Formula; Symmetry; System; Method; Remark; Result; expt.
β-Si2Sr; I41/amd; (110) face, film 7.9 angstroms in thickness; r²SCAN; -; theoretical band gap 0.00 eV; bulk Si2Sr (P4132): band gap 0.04 eV (infrared optical conductivity)
PtSTe3Ti; Pm; -; r²SCAN+rVV10; doubtful: it includes the strain energy of another functional's geometry; energy of formation -0.71 eV/atom; -
FeNiCu; P3m1; (11-20) surface, 5.0 Å film; GGA-PBEsol; -; work function 4.44 eV; -
AsS3Sb; Pmn21; -; PBE+D3(BJ); doubtful: the cell and its end members may not have kept one structure; energy of mixing from Sb2S3 and As2S3 in the Pnma structure 17.63 meV/atom; -
2H-SnS2; P-3m1; -; optB88-vdW; -; volume 23.5 Å³/atom; -
InAl2P3; P3m1; Pb substituting for Al (site 2 of 2), 1 in 8; B3LYP; -; "theoretical widest gap near the Fermi level 0.420 eV; theoretical gap between filled and empty levels 0.000 eV"; -
HgS2Zn; R3m; Sb_Zn, sublattice concentration 1/7; PET-OMat-S (machine-learned potential); -; substitution energy 1.96 eV; -
Al4As4GaSb; R3m; -; GGA-PBEsol; -; "lattice constant a 4.076 Å; lattice constant c 49.92 Å"; -
Cs2HgSTe; Pmc21; -; GGA-PBE; doubtful: it includes the strain energy of another functional's geometry; energy of formation -0.80 eV/atom; -
Bi2Sb2STeSe4; Cm; -; PBE+D3(BJ); -; energy of mixing from Bi2Sb2STe5 and Bi2Sb2SSe5 in the C2/m structure 2.137 meV/atom; -
Ge3Sn; Cm; -; r²SCAN; -; volume 25.7 Å³/atom; -
Cd2Zn2Se3S; Fmm2; -; PW91; -; hole mass (harmonic mean over directions) 0.219 m_e; -
HfPt2S6; -; atomically thin sheet; DFT-LDA; -; electron affinity 4.82 eV; -
HfNiSi4; R-3m; (11-20) surface, 7.3 Å film; GGA-PBEsol; -; "mean distance to the nearest neighbour 2.343 Å; distance between the film's outermost nuclei 5.699 Å; shortest distance between two atoms 2.253 Å"; -
BiSb; P21/m; (010) face, film 9.0 angstroms in thickness; GGA-PBE; -; "mean distance to the nearest neighbour 2.954 Å; distance between the film's outermost nuclei 6.753 Å; shortest distance between two atoms 2.893 Å"; -
tetragonal AgInS2; -; Zn_Ag, sublattice concentration 1/8; PBE+D3(BJ); doubtful: it includes the strain energy of another functional's geometry; substitution energy -0.24 eV; -